Simulation summary

ordered CaCd0.5Zn0.5Se2 (Amm2, #38) / DFT-HSE06 / computed minimum vertical band gap 2.587 eV
PbSi5 (C2/m, #12), biaxially strained by +1.2% in the (001) plane / B3PW91 / computed minimum vertical band gap 1.072 eV
Cs2KInI4 (P2/m, #10) / WC / computed minimum vertical band gap 2.953 eV
HgMoO4 (C2/c, #15), biaxially strained by +2.4% in the (100) plane / DFT-HSE06 / computed minimum vertical band gap 3.931 eV
SO3 (P21/c, #14), biaxially strained by +1% in the (010) plane / evGW@r2SCAN / computed minimum vertical band gap 10.43 eV
Bi2Ge2O7 (C2/m), at 12 GPa / DFT-PBEsol / computed minimum vertical band gap 2.032 eV
chalcopyrite AgFeSe2 (I-42d) / r2SCAN+rVV10 / computed minimum vertical band gap 0.939 eV
BeCdSeTe (Pmm2, #25), biaxially strained by +0.5% in the (100) plane / HISS / computed minimum vertical band gap 2.124 eV / E_strained − E_unstrained 0.480 meV/atom / average in-plane normal stress (+ tensile, − compressive) 0.600 GPa
CsRbAgSb (Ama2, #40), biaxially strained by +3% in the (001) plane / GW (G0W0 from HSE06) / computed minimum vertical band gap 2.059 eV
Cu2ZrCl6 (R-3, #148) / TM / computed minimum vertical band gap 1.686 eV
LiBaAlSb2 (I-4m2) / ωB97X / computed minimum vertical band gap 4.666 eV
KAgCl2 (R-3m, #166) / DD-RSH-CAM / computed minimum vertical band gap 7.906 eV
Ge2Si (P-3m1, #164) / MS2 / computed minimum vertical band gap 0.900 eV
KAgF6 (R-3m), at 6 GPa / DFT-HSE06 / computed minimum vertical band gap 3.317 eV
ZnPb2Se3 (P-3m1, #164) / HISS+SOC (remark: doubtful: the gap is so narrow that the bands may be crossed or inverted) / computed minimum vertical band gap 0.454 eV
SrCaNCl (P-6m2, #187) / r2SCAN+D4 / computed minimum vertical band gap 2.557 eV
Al2BiSbO8 (Cmmm, #65), lattice fixed to that of Sc2BiSbO8 / DFT-HSE06 / computed minimum vertical band gap 0.871 eV
Rb2NaP (P63/mmc, #194), biaxially strained by +1.5% in the (0001) plane / rSCAN / computed minimum vertical band gap 0.563 eV
LuCN2F (Cmcm, #63), lattice fixed to that of LaCN2F / DFT-r2SCAN / computed minimum vertical band gap 3.787 eV
Hf3SnO8 (I-42m, #121), biaxially strained by +1.2% in the (001) plane / DD-RSH-CAM / computed minimum vertical band gap 6.546 eV
SeOF2 (P21/m, #11) / DD-r2SCANH / computed minimum vertical band gap 8.185 eV
Pb5CdS6 (C2/m, #12) / revTPSS / computed minimum vertical band gap 0.907 eV
BaZrO3 (R-3c, #167) / SG4 / computed minimum vertical band gap 3.301 eV; vs expt.: BaZrO3 (cubic perovskite, Pm-3m): smallest direct gap 4.86 eV (UV-visible transmittance)
half-Heusler ZrPdGe / WC / computed minimum vertical band gap 1.201 eV